Simulation summary

C14 Laves phase TiFe2 (space group P63/mmc), +2% biaxial strain in the (11-20) plane by PBEsol → strain normal to the (11-20) plane -1.784 %
LaNbO4 (space group P-4m2) by MACE-MPA-0 (machine-learned potential) → volume 12.8 Å³ per atom [experimental value: LaNbO4 (C2/c): volume 13.85 Å³/atom (diffraction)]
monoclinic Al₂GaInMg₂O₈ (space group Pm, No. 6) by MACE-MPA-0 (machine-learned potential) → bulk modulus 163 GPa
W3ReS8 (space group Pmm2), +2.4% uniaxial strain along [001] by PBE+D3(BJ) → density of states within about 0.4 eV of the Fermi level 0.216 states/eV per atom, energy relative to the unstrained cell 5.779 meV/atom, uniaxial stress, positive in tension 4.437 GPa
hexagonal magnesium copper titanium oxide MgCu₂TiO₄ (space group P6̄m2, No. 187) by PET-OMat-S (machine-learned potential) → elastic constant C44 36.66 GPa
rhombohedral cadmium zirconium titanium oxide Cd₂ZrTiO₆ (space group R3, No. 146) by PBEsol → lattice constant a 5.496 Å, lattice constant c 14.19 Å, density 6.174 g/cm³, mean distance to the nearest neighbour 2.027 Å
NaInB2C2 (space group P-3m1), at 3 GPa by PBEsol → change in volume -2.541 %
rhombohedral NbBSi₂ (space group R3m, No. 160) by WC → density of states within about 0.2 eV of the Fermi level 0.410 states/eV per atom, mean Fermi velocity 5.359 10⁵ m/s
TiIrCo2 (space group P4/mmm) by MS2 → formation energy -0.45 eV per atom
monoclinic Si₅Ge₇ (space group Cm, No. 8) by MACE-MPA-0 (machine-learned potential) → lowest optical phonon at the zone centre (negative if imaginary) 80.81 cm⁻¹
tetragonal NiCu₂Zn intermetallic (space group P4/mmm, No. 123) by PET-OMAD-S (machine-learned potential) → volume 11.4 Å³ per atom [experimental value: volume 12.01 Å³/atom (diffraction)]
monoclinic Mo₄Se₇Te (space group Cm, No. 8) by PBEsol → formation energy -0.56 eV per atom
L10 FeNi by PW91 → volume 11.3 Å³ per atom [experimental value: volume 11.49 Å³/atom (diffraction)]
NaNbSeS (space group P-6m2), -2.25% uniaxial strain along [0001], other dimensions held by optB88-vdW → calculated smallest direct gap 0.854 eV
Cu6SnSi (space group Pmm2) by PET-MAD-S 1.6 (machine-learned potential) → volume 12.9 Å³ per atom
monoclinic Ti₂GeSi₃ (space group C2, No. 5) by PET-OMat-S (machine-learned potential) → volume 14.7 Å³ per atom
orthorhombic niobium zirconium oxide NbZr₂O₆ (space group Immm, No. 71) by SevenNet-0 (machine-learned potential) → bulk modulus 209 GPa
trigonal tin lead silicide Sn₄Pb₉Si₃ (space group P3m1, No. 156) by PBEsol → volume 35.0 Å³ per atom
trigonal magnesium cadmium zinc oxide Mg₂CdZnO₄ (space group P3m1, No. 156), -1% biaxial strain in the (11-20) plane by PBEsol → calculated band gap 0.94 eV
SnWO5 (space group Pm), -1.2% uniaxial strain along [001] by SevenNet-l3i5 (machine-learned potential) → volume 14.2 Å³ per atom
monoclinic W₃Ag intermetallic (space group P2/m, No. 10), at 5 GPa by PBE → volume 16.1 Å³ per atom
orthorhombic MnFePtNi intermetallic (space group Pmmm, No. 47), +2.4% biaxial strain in the (010) plane by SevenNet-l3i5 (machine-learned potential) → energy relative to the unstrained cell 8.533 meV/atom, mean in-plane stress, positive in tension 4.276 GPa
AlB3N2P2 (space group R3m) by BLYP → calculated smallest direct gap 1.275 eV
tetragonal Fe₂PtNi₉ intermetallic (space group P4/mmm, No. 123) by PBE → net magnetic moment 0.97 μB per atom
trigonal indium gallium aluminum arsenide InGaAlAs₃ (space group P3m1, No. 156), on the lattice of InGaAlP3 by PBE → mean distance to the nearest neighbour 2.417 Å, mean distance from the As site to its 4 nearest neighbours 2.452 Å
tetragonal vanadium manganese carbide VMnC (space group I4̄m2, No. 119) by PET-OMat-S (machine-learned potential) → elastic constant C44 73.32 GPa
trigonal Pt₂Si₃C₃Sn₂ (space group P3m1, No. 156), on the lattice of Ge2Si3C3Sn2 by r²SCAN → density of states within about 0.2 eV of the Fermi level 0.330 states/eV per atom
orthorhombic zirconium titanium niobium nitride ZrTiNbN₃ (space group Imm2, No. 44), -0.8% biaxial strain in the (001) plane by MACE-MPA-0 (machine-learned potential) → energy relative to the unstrained cell 1.746 meV/atom, mean in-plane stress, positive in tension -3.225 GPa
hexagonal AuAgSn₂ intermetallic (space group P6̄m2, No. 187), on the lattice of AuCuSn2 by PBE → mean distance to the nearest neighbour 2.741 Å, mean distance from the Ag site to its 8 nearest neighbours 2.785 Å
rhombohedral Sb (space group R3̄m, No. 166) by WC (remark: doubtful: it includes the strain energy of another functional's geometry) → energy relative to the Pm-3m structure -51.33 meV/atom
trigonal Sn₅S₃Se₇ (space group P3m1, No. 156), +3% biaxial strain in the (0001) plane by r2SCAN+D3(BJ) → lattice constant a 3.890 Å, lattice constant c 29.81 Å, density 5.282 g/cm³, mean distance to the nearest neighbour 2.694 Å, shortest distance from S to its first shell of neighbours 2.640 Å, longest distance from S to its first shell of neighbours 2.642 Å
hexagonal Ir₂Cu₃Al₃ intermetallic (space group P6̄m2, No. 187) by SevenNet-l3i5 (machine-learned potential) → formation energy -0.37 eV per atom